orthorhombic Cs2LiAsS4 [Fddd, no. 70]
functional: r2SCAN+rVV10
electric field gradient (EFG) Vzz at sulfur nuclei: 21.7 ×10²¹ V/m²
quadrupole asymmetry parameter for sulfur: 0.02
absolute value of eQV_zz/h at the sulfur nucleus: 36.4 MHz
maximum sulfur nuclear quadrupole resonance (NQR) frequency: 18.2 MHz

orthorhombic La3Pt2Zn2Si4 [Immm, no. 71]
functional: r²SCAN
electric field gradient (EFG) Vzz at zinc nuclei: -3.77 ×10²¹ V/m²
quadrupole asymmetry parameter for zinc: 0.02
absolute value of eQV_zz/h at the zinc nucleus: 11.1 MHz
maximum zinc nuclear quadrupole resonance (NQR) frequency: 3.33 MHz

tetragonal Nb3PdAg [I4mm, no. 107]
functional: r²SCAN
E_f: -0.08 eV/atom

tetragonal VFeAu [I4mm, no. 107]
functional: r²SCAN
CIE 1976 lightness: 81
a* (CIELAB colour): -3
colour coordinate b*: 6
chroma in the CIE L*a*b* colour space: 7

tetragonal ZrPd6Cu [P4/mmm, no. 123]
functional: r²SCAN
unscreened intraband plasma energy: 4.33 eV
lowest unscreened intraband plasma energy over electric-field directions: 3.92 eV
lowest volume plasmon energy Ep: 9.27 eV
solar absorptance αs (opaque): 41 %
light transmittance τv of a 10 nm layer: 15 %
bandwidth of hyperbolic dispersion: 0.00 eV

monoclinic La4Mg3Rh2 [P2/m, no. 10]
functional: r²SCAN
interband part of Im ε(ω) at a photon energy of 0.5 eV: 83
interband part of Im ε(ω) at a photon energy of 0.75 eV: 48
interband part of Im ε(ω) at a photon energy of 1 eV: 36
interband part of Im ε(ω) at a photon energy of 1.25 eV: 27
interband part of Im ε(ω) at a photon energy of 1.5 eV: 22
interband part of Im ε(ω) at a photon energy of 2 eV: 18

orthorhombic Mg5TaPt6 [Cmmm, no. 65]
functional: r²SCAN
ħω_p: 5.18 eV
rms electron group velocity at EF: 7.06 ×10⁵ m/s
product of electrical resistivity ρ and carrier mean free path λ: 13.7 ×10⁻¹⁶ Ω m²
lowest Drude plasma frequency: 3.15 eV
maximum plasma energy ħω_p: 6.35 eV
product of resistivity and electron mean free path along the most favourable axis: 9.31 ×10⁻¹⁶ Ω m²

monoclinic La2MoMnSi2C [Cm, no. 8]
functional: r²SCAN
density of states at the Fermi level: 0.52 per eV per atom

orthorhombic Sc3CBi [Cmcm, no. 63]
functional: r²SCAN
Sc 3d partial density of states at the Fermi level per eV per Sc atom: 0.86
C 2p partial density of states at the Fermi level per eV per C atom: 0.058
Bi 6s partial density of states at the Fermi level per eV per Bi atom: 0.009
Bi 6p partial density of states at the Fermi level per eV per Bi atom: 0.17

tetragonal RaPaO2N [P4/mmm, no. 123]
functional: r2SCAN shifted to the HSE06 gap+SOC
static refractive index n(0): 2.22
ε_inf: 4.94
index of refraction at 589 nm: 2.29
birefringence Δn at long wavelengths: 0.270
birefringence at 589 nm: 0.307
constringence: 24

tetragonal Fr2KMnF6 [I4/mmm, no. 139]
functional: r2SCAN+U shifted to the HSE06 gap
direct absorption edge (α = 1 μm⁻¹): 5.78 eV
calculated absorption onset energy minus bandgap: 2.19 eV
direct absorption edge (α = 10 μm⁻¹): 6.88 eV
direct contribution to the absorption coefficient at 589 nm: 0.00 per μm
theoretical maximum power conversion efficiency of a 0.5 μm thick solar cell from direct absorption: 0.2 %

Y3HfCo8 [R3m]
functional: r²SCAN
number of 4d electrons per yttrium atom in filled states: 2.4
Y 4d-band center vs. EF (occupied states): -2.51 eV
number of 5d electrons per hafnium atom in filled states: 3.1
Hf 5d-band center vs. EF (occupied states): -2.55 eV
number of 3d electrons per cobalt atom in filled states: 7.8
Co 3d-band center vs. EF (occupied states): -2.32 eV

monoclinic Eu2Te4O11 [C2/c, no. 15]
functional: r²SCAN
mean atomic volume: 15.1 Å^3/atom
expt.: volume 14.77 Å³/atom (diffraction)

monoclinic Eu2Co3O8 [C2/m, no. 12]
functional: HSE
calculated minimum direct energy gap: 2.23 eV

huntite-type TbCr3(BO3)4
functional: r2SCAN+U
mean atomic volume: 9.7 Å^3/atom

YMg9Zn3 [C2/m]
functional: r²SCAN
CIE 1976 lightness: 90
a* (CIELAB colour): 0.00
colour coordinate b*: 1
chroma in the CIE L*a*b* colour space: 1

NaWF5 [C2/c]
functional: r2SCAN+U
electron effective mass: 32.00 mₑ

tetragonal BaRu2Sn2B [P4/mmm, no. 123]
functional: r²SCAN
elastic stiffness C11: 249 GPa
elastic stiffness C12: 68.3 GPa
elastic stiffness C13: 49.0 GPa
elastic stiffness C33: 52.2 GPa
elastic stiffness C44: 62.2 GPa
elastic stiffness C66: 86.9 GPa

cubic Tl3CrSe4 [I-43m, no. 217]
functional: HSE
calculated bandgap: 0.00 eV

tetragonal Sc2Rh5SnB2 [P4/mbm, no. 127]
functional: r²SCAN
mean atomic volume: 13.8 Å^3/atom

tetragonal Sr2Nb5O9 [P4/mmm, no. 123]
functional: r²SCAN
bandwidth of hyperbolic dispersion: 0.48 eV
mean interband ε″ (800–2500 nm): 10

orthorhombic W3MnB3 [Cmcm, no. 63]
functional: r2SCAN+SOC
orbital contribution to the Mn magnetic moment with spins oriented along the a axis: 0.123 Bohr magnetons
m_orb(Mn) for M ∥ b: 0.079 Bohr magnetons

hexagonal Ti5CuBi3 [P6_3/mcm, no. 193]
functional: r²SCAN
ħω_p: 2.49 eV
rms electron group velocity at EF: 2.92 ×10⁵ m/s
product of electrical resistivity ρ and carrier mean free path λ: 23.8 ×10⁻¹⁶ Ω m²
lowest Drude plasma frequency: 2.14 eV
maximum plasma energy ħω_p: 3.08 eV
product of resistivity and electron mean free path along the most favourable axis: 15.6 ×10⁻¹⁶ Ω m²

orthorhombic Sc3RhPt2 [Cmmm, no. 65]
functional: r²SCAN
reflectivity for light of wavelength 450 nm: 24 %
reflectivity for light of wavelength 550 nm: 49 %
reflectivity for light of wavelength 633 nm: 63 %
reflectivity for light of wavelength 650 nm: 63 %

tetragonal Mg2IrAg [P4/mmm, no. 123]
functional: r²SCAN
mean atomic volume: 16.3 Å^3/atom

La2Mo3O12 [C2/c]
functional: r²SCAN
hole mass along an axis tilted 7° from [10−1]: 5.5 mₑ
hole mass along an axis tilted 20° from [101]: 8.8 mₑ
hole effective mass along the b axis: 21 mₑ

Rb2Mo3As3 [P-6m2]
functional: r2SCAN+rVV10
real part of the relative permittivity at 633 nm: 17
ε″(633 nm): 9.0

triclinic Hg2CdO2(SO4) [P-1, no. 2]
functional: r²SCAN
mean Bader charge on mercury atoms: 1.05 e
mean Bader charge on cadmium atoms: 1.43 e
mean Bader charge on sulfur atoms: 4.06 e
mean Bader charge on oxygen atoms: -1.27 e

Rh2AuZn8 [C2/m]
functional: r²SCAN
bandwidth of hyperbolic dispersion: 0.00 eV
mean interband ε″ (800–2500 nm): 40

tetragonal calcium hexafluorophosphate (Ca(PF6)2) [P-4m2, no. 115]
functional: r2SCAN+rVV10
mean atomic volume: 12.7 Å^3/atom

tetragonal Zn2PCl [I-42d, no. 122]
functional: r²SCAN
NN Zn–P separation: 2.27 Å
NN Zn–Cl separation: 2.60 Å

rhombohedral La2Mn2Ni15 [R-3m, no. 166]
functional: r²SCAN
absolute value of eQV_zz/h at the manganese nucleus: 37.2 MHz
maximum manganese nuclear quadrupole resonance (NQR) frequency: 11.2 MHz